TiSi3C4 [#25], -0.5% biaxial strain in the (001) plane
functional: DD-r2SCANH
calculated lowest direct band-gap energy E_dir: 2.391 eV

Cd2MgPClI2 [#6]
functional: GGA-PBEsol
Hill-averaged shear modulus G_H: 7.27 GPa
E_Hill: 19.53 GPa
VRH Poisson's ratio: 0.344
polycrystalline longitudinal sound velocity: 2.709 km/s
transverse sound velocity v_t of the polycrystalline aggregate: 1.322 km/s

TaNaN2 [#166]
functional: GGA-PBEsol
Hill-averaged shear modulus G_H: 101.4 GPa
E_Hill: 246.1 GPa
elastic tensor component C11: 429.3 GPa
elastic tensor component C12: 83.37 GPa
elastic tensor component C13: 39.44 GPa

MgSrSe2 [#166], +1.5% biaxial strain in the (0001) plane, other dimensions held
functional: PET-OMat-S (machine-learned potential)
strain energy E_s: 3.996 meV per atom
half-trace of the in-plane stress tensor (compression negative): 1.612 GPa

Ge3C [#186]
functional: HSE
lowest optical phonon frequency at Γ (imaginary shown as negative): 56.68 cm^-1

β-SrCN2, at 4 GPa
functional: GGA-PBEsol
volume strain ε_V: -5.702 %

CoCN2 [#194]
functional: HSE
remark: without LO-TO splitting
highest optical phonon frequency at Γ: 2046 cm^-1

SnLiRbCl6 [#149], +1.6% biaxial strain in the (0001) plane
functional: HSE
lowest optical phonon frequency at Γ (imaginary shown as negative): 43.48 cm^-1

B2AsSb [P-4m2]
functional: DSH
calculated band gap: 1.38 eV

ZnAgSrSi2 [#119]
functional: HSE12s
remark: without LO-TO splitting
highest optical phonon frequency at Γ: 420 cm^-1

CaSrS2 [#166]
functional: LDA
hole conductivity effective mass (directional harmonic mean): 0.486 m_0

Al7As2Sb5 [#160]
functional: GGA-PBEsol
remark: without LO-TO splitting
highest optical phonon frequency at Γ: 359 cm^-1

Al3GaN4 [#156]
functional: DSH
calculated lowest direct band-gap energy E_dir: 5.377 eV
measured: Al0.75Ga0.25N (alloy, wurtzite, P63mc): band gap = 5.25 eV (film, 300 K, deep-UV photoluminescence)

NbSi4C5 [#82]
functional: GGA-PBEsol
incompressibility: 208 GPa

Hg2CuBS4 [#82], -0.75% uniaxial strain along [100]
functional: PET-OMat-S (machine-learned potential)
remark: without LO-TO splitting
highest optical phonon frequency at Γ: 587 cm^-1

In3Se2S2 [#12], -4.5% biaxial strain in the (001) plane, other dimensions held
functional: GGA-PBEsol
calculated band gap: 0.00 eV